- ordered PbZr0.5Ti0.5O3 (space group P4mm), -1% uniaxial strain along [110]: SCAN (remark: doubtful) mean electron effective mass 0.90 m_e
- diamond cubic Si (space group Fd-3m): AM05 calculated band gap 0.50 eV; vs experiment: band gap = 1.12 eV (adamantine, 300 K)
- In4P2NSb (space group R3m), -0.5% biaxial strain in the (0001) plane: PBEsol density of states within about 0.2 eV of the Fermi level 0.130 states/eV per atom, energy relative to the unstrained cell 0.504 meV/atom, mean in-plane stress, positive in tension -0.575 GPa
- ordered ZnS0.5Se0.5 (space group P-4m2), +2.25% biaxial strain in the (001) plane: rVV10 volume 22.4 Å³/atom
- ZnGeN2 (space group P-6m2): PBE+D3(BJ) volume 12.9 Å³/atom; vs experiment: ZnGeN2 (Pna21): volume = 11.40 Å³/atom (diffraction)
- TiCoNi2Al2 (space group P3m1), +1% biaxial strain in the (0001) plane: LDA (VWN) density of states within about 0.2 eV of the Fermi level 0.811 states/eV per atom
- Mg3CdZn2Te6 (space group P3m1): r2SCAN+D4 mean electron effective mass 0.14 m_e
- Cu2NiO3 (space group P42/mmc), +2.4% uniaxial strain along [110]: PBE density of states within about 0.4 eV of the Fermi level 0.636 states/eV per atom, energy relative to the unstrained cell 0.842 meV/atom, uniaxial stress, positive in tension 1.209 GPa